DFT results

SiGe (space group R-3m) was studied in PBE, where its lowest zone-centre optic mode frequency (negative when imaginary) equals 78.07 cm^-1.
Ba3TaTi2O9 (space group P4/mmm) was studied in PBE, where its cell length a equals 4.066 Å, its c-axis lattice parameter equals 12.29 Å, its mass per unit volume equals 6.802 g/cm^3 and its nearest-neighbor distance averaged over all atoms equals 2.172 Å.
Within LDA, Ca3In2As4 (space group Pnnm) (remark: doubtful: the gap is so narrow that the bands may be crossed or inverted) is found to have a calculated bandgap energy of 0.11 eV.
Within GW (G0W0 from PBE), HCdOBr (space group P63mc) (at the lattice parameters of HCdOCl) is found to have a calculated min. direct gap of 3.271 eV.
Within PBE, rutile MoO2 (space group P42/mnm) is found to have a volume of 11.6 Å³/atom. When it is measured, the volume is 11.02 Å³/atom (diffraction).
Within PBE, CdMn2ZnTe4 (space group R3m) (+1.6% uniaxial strain along [11-20]) is found to have a maximum local spin moment of 4.298 Bohr magnetons, an energy relative to the unstrained structure of 0.964 meV/atom and a tension-positive uniaxial stress of 0.604 GPa.
K2Hf2O5 (space group Pnna) was studied in PBEsol, where its first-shell K bond distance (max.) equals 2.693 Å.
Within HSE06, a 2D sheet of SnGeBi4Te8 is found to have an E_vac − E_VBM of 5.29 eV.
Within MACE-MPA-0 (machine-learned potential), Na2MnSnTe4 (space group Cm) is found to have a volume of 30.3 Å³/atom.
Within PBEsol, TaNbRu2 (space group P4/mmm) (under biaxial strain of +1.6% in the (001) plane, other dimensions fixed) is found to have a nearest-neighbor distance averaged over all atoms of 2.722 Å, a minimum first-shell coordination distance d_min of Ru of 2.684 Å and a first-shell Ru bond distance (max.) of 3.138 Å.
Within PBEsol, Ni4N (space group Pm-3m) (biaxially strained by -0.5% in the (110) plane) is found to have a net magnetic moment μ of 0.28 μ_B/atom.
BiNbTe4 (space group Imma) (biaxially strained by +0.5% in the (010) plane) was studied in r²SCAN, where its volume equals 34.8 Å³/atom.
half-Heusler TiCoAs (2.5 GPa) was studied in PBEsol, where its static dielectric constant ε0 equals 28.6.
Within revPBE, Fe2PtCo (space group Pmmm) is found to have a net magnetic moment μ of 1.82 μ_B/atom.
NaYZr2O6 (space group Amm2) (starting from the monoclinic Cm structure) was studied in MACE-MPA-0 (machine-learned potential), where its volume equals 14.6 Å³/atom.
Within PBE, GaInN2 (space group P3m1) (0.5 GPa) is found to have a cell length a of 3.394 Å, a c-axis lattice parameter of 5.556 Å, a mass per unit volume of 6.368 g/cm^3, a nearest-neighbor distance averaged over all atoms of 2.015 Å and an average nearest-neighbor distance at the 4-coordinate In site of 2.142 Å.
Within PET-OMAD-S (machine-learned potential), In2Al8P5Sb5 (space group Cm) (+4.5% uniaxial strain along [010], other dimensions held) is found to have an energy relative to the unstrained structure of 15.21 meV/atom and a tension-positive uniaxial stress of 4.190 GPa.
Within PBEsol, Ta2Si3C5 (space group I-4m2) (+1.6% biaxial strain in the (001) plane, other dimensions held) is found to have a nearest-neighbor distance averaged over all atoms of 1.967 Å, a minimum first-shell coordination distance d_min of Ta of 2.076 Å and a first-shell Ta bond distance (max.) of 2.089 Å.
MgCdZnS3 (space group P3m1) was studied in GW (G0W0 from PBE), where its calculated bandgap energy equals 2.68 eV.
Al2PAs (space group R3m) (biaxially strained by -2.4% in the (0001) plane) was studied in HSE06@PBE, where its calculated bandgap energy equals 1.79 eV.
HfTiO4 (space group Pmmn) (8 GPa) was studied in SevenNet-0 (machine-learned potential), where its volume equals 10.2 Å³/atom.
Within PBE+D3(BJ), BiSb3S3Te3 (space group R3m) (-1% [100] uniaxial strain) is found to have a calculated min. direct gap of 0.357 eV.
A 2D sheet of SnCdSeTe was studied in PET-OMAD-S (machine-learned potential), where its mean in-plane stiffness (2D Young's modulus) equals 16.76 N/m.
Within PBE, Cr4MoN5 (space group R-3m) is found to have a net magnetic moment μ of 1.04 μ_B/atom.
LuBiAl2O6 (space group Fm-3m) (at 3 GPa) was studied in PBE0@PBE, where its calculated bandgap energy equals 4.72 eV.
Ge3Si (space group P-4m2) was studied in MACE-MPA-0 (machine-learned potential), where its formation energy from the elements equals 0.01 eV/atom.
Zr5CN4 (space group C2/m) (biaxially strained by +2% in the (100) plane) was studied in r²SCAN, where its D(E) averaged from about 0.2 eV below to about 0.2 eV above EF equals 0.286 states/eV per atom, its energy relative to the unstrained structure equals 14.94 meV/atom and its mean in-plane stress σ∥ (positive = tensile) equals 9.732 GPa.
Within RPBE, ZrTaC (space group R3m) is found to have a D(E) averaged from about 0.2 eV below to about 0.2 eV above EF of 0.647 states/eV per atom and an avg. Fermi velocity vF of 3.959 10⁵ m/s.
K2Zn6O7 (space group P42/mnm) was studied in HSE06 (remark: doubtful: the cells may differ in a second way, such as a distortion that only some of them made, so their differences needn't come from the stated change), where its calculated min. direct gap equals 2.525 eV.
Within PET-MAD-S 1.6 (machine-learned potential), WC-type MoN is found to have a volume of 10.1 Å³/atom. Measurements on MoN (P63mc) find a volume of 10.01 Å³/atom (diffraction).
Sn4ZrGe3 (space group P3m1) was studied in PBE, where its formation energy from the elements equals 0.20 eV/atom.
Within r²SCAN, TaNbAs2 (space group Imm2) is found to have a volume of 17.5 Å³/atom.